Computed values

Compound & Space group & System & observed & Functional & Remark & Result \\
\hline
monoclinic In$_2$HfBr$_2$I$_4$ & No. 12 & biaxial ε$_∥$ = +3%, (100) plane & - & HSE06 hybrid DFT & - & electron effective mass 1.05 electron masses \\
trigonal BaTaCoO$_6$ & No. 149 & parallel (FM) spin order & - & HSE06 hybrid DFT & - & magnetic moment 0.22 μB per atom \\
monoclinic ordered In$_{0.4}$Ga$_{0.6}$P$_{0.8}$As$_{0.2}$ & No. 8 & at 2 gigapascals & - & evGW@r2SCAN & - & calculated band gap 2.07 eV \\
CrIrPd6 & P4/mmm & - & - & r2SCAN meta-GGA & doubtful & calculated band gap 0.00 eV \\
americium(III) oxybromide & - & 2D slab, +0.75% in-plane biaxial strain & - & r2SCAN meta-GGA & doubtful & work function 5.71 eV \\
Sn3Pb2Si3 & P3m1 & - & - & r2SCAN meta-GGA & - & lattice constant a 4.406 Å; lattice constant c 14.52 Å; density 5.816 g/cm³; mean distance to the nearest neighbour 2.640 Å; shortest distance from Pb to its first shell of neighbours 2.695 Å; longest distance from Pb to its first shell of neighbours 2.932 Å \\
trigonal Cd$_7$BeS$_6$Se$_2$ & No. 156 & +2% equibiaxial strain in (11$\bar{2}$0), other strain components zero & - & GGA-PBEsol & doubtful: two programs disagree under PBEsol & energy relative to the unstrained cell 7.572 meV/atom \\
Mn5Zn & Cmmm & - & - & r2SCAN meta-GGA & doubtful & density of states within about 0.2 eV of the Fermi level 0.879 states/eV per atom; spin polarisation near the Fermi level 1.01 %; largest spin moment on one atom 3.060 μB \\
orthorhombic ordered LaP$_{0.2}$As$_{0.8}$ & No. 71 & - & - & GGA-PBEsol & - & density of states within about 0.2 eV of the Fermi level 0.117 states/eV per atom \\
cubic Rb$_3$SF & No. 221 & - & - & r2SCAN meta-GGA & - & calculated band gap 2.70 eV \\
Y2FeC & Immm & +0.5% biaxial strain in the (001) plane & - & SOGGA & - & magnetic moment 0.21 μB per atom \\
Na2Nb2Se3O & P3m1 & - & - & GGA-PBEsol & - & density 5.751 g/cm³; mean distance to the nearest neighbour 2.533 Å; lattice constant a 3.342 Å; lattice constant c 14.47 Å; mean distance from the O site to its 6 nearest neighbours 2.419 Å \\
TaMo2S3Se3 & Cm & - & - & v2-sregTM & - & density of states within about 0.2 eV of the Fermi level 0.340 states/eV per atom \\
tetragonal SrCrF$_4$ & No. 140 & without spin polarization & SrCrF4 (I4/mcm): volume = 14.64 Å³/atom (diffraction) & r2SCAN meta-GGA & - & volume 14.5 Å³ per atom \\
tetragonal Nb$_8$Cr & No. 139 & - & - & WC & - & calculated band gap 0.00 eV \\
tetragonal CaPd$_2$GeSi & No. 129 & - & - & HISS & - & calculated band gap 0.00 eV \\
monoclinic CsVS$_2$O$_8$ & No. 12 & - & - & r2SCAN meta-GGA & - & mean distance from the Cs site to its 10 nearest neighbours 3.214 Å \\
hexagonal SrSi$_4$O$_9$ & No. 188 & using the BaSi$_4$O$_9$ cell parameters & - & r2SCAN meta-GGA & - & elastic constant C33 303.8 GPa; elastic constant C44 63.98 GPa; Poisson's ratio (Hill average) 0.258; longitudinal speed of sound in a polycrystal 8.306 km/s; transverse speed of sound in a polycrystal 4.744 km/s; elastic Debye temperature 679.8 K \\
monoclinic CuZr & No. 8 & - & - & DFT-LDA & - & density of states within about 0.2 eV of the Fermi level 1.002 states/eV per atom \\
trigonal NbWMoS$_6$ & No. 156 & - & - & GFN1-xTB (tight binding) & doubtful: it relaxed to a cell whose proportions differ from the given one's by over 8% & elastic constant C33 86.43 GPa; elastic constant C44 8.92 GPa; Poisson's ratio (Hill average) 0.290 \\
monoclinic Li$_2$YScSe$_4$ & No. 10 & - & - & r2SCAN meta-GGA & - & volume 21.9 Å³ per atom \\
cubic NaAg$_3$HfTe$_4$ & No. 215 & uniaxial strain ∥ [001]: +2.4% & - & r2SCAN meta-GGA & - & calculated band gap 1.93 eV \\
cubic KHgCl$_3$ & No. 221 & - & - & GGA-PBEsol & - & lowest optical phonon at the zone centre (negative if imaginary) -44.50 cm⁻¹ \\
tetragonal NbPt$_2$Al$_3$ & No. 123 & - & - & PBEsol+DMFT & - & calculated band gap 0.00 eV \\
orthorhombic C$_3$H$_{20}$N$_4$O$_{10}$ & No. 42 & at 3 gigapascals & - & r2SCAN+D3(BJ)-ATM & doubtful & hole mass (harmonic mean over directions) 5.142 m_e \\
monoclinic Hf$_5$PbSe$_8$ & No. 12 & biaxial ε$_∥$ = +2%, (100) plane & - & r2SCAN+rVV10 & - & density of states within about 0.4 eV of the Fermi level 0.465 states/eV per atom; energy relative to the unstrained cell 7.580 meV/atom; mean in-plane stress, positive in tension 2.500 GPa \\
rhombohedral PbFe$_2$ZrO$_6$ & No. 155 & - & - & SevenNet-0 (machine-learned potential) & without LO-TO splitting & highest zone-center phonon 665 cm⁻¹ \\
rhombohedral Ga$_2$AsPO$_6$ & No. 160 & - & - & MACE-MPA-0+D3(BJ) (machine-learned potential) & without LO-TO splitting & highest zone-center phonon 796 cm⁻¹ \\
Sn3Zn2Te5 & R-3m & - & - & r2SCAN meta-GGA & - & density 6.554 g/cm³; mean distance to the nearest neighbour 3.037 Å; lattice constant a 4.308 Å; lattice constant c 53.20 Å; mean distance from the Sn site to its 6 nearest neighbours 3.137 Å \\
monoclinic ordered Ta$_{0.25}$Nb$_{0.75}$As$_{0.25}$P$_{0.75}$ & No. 8 & biaxial ε$_∥$ = -1.5%, (001) plane & - & GGA-PBEsol & - & density of states within about 0.2 eV of the Fermi level 0.138 states/eV per atom; energy relative to the unstrained cell 7.360 meV/atom; mean in-plane stress, positive in tension -4.861 GPa \\
CsKGe2Sb2 & P3m1 & - & - & LAK & - & onset of strong absorption (10 per μm) 1.589 eV; reflectance at 589 nm 35.19 %; refractive index at 589 nm 3.600; extinction coefficient at 589 nm 1.030; refractive index at 193 nm 0.867; extinction coefficient at 193 nm 1.731 \\
rhombohedral manganese fluorotitanate & No. 148 & - & - & LDA+U & - & largest spin moment on one atom 4.530 μB \\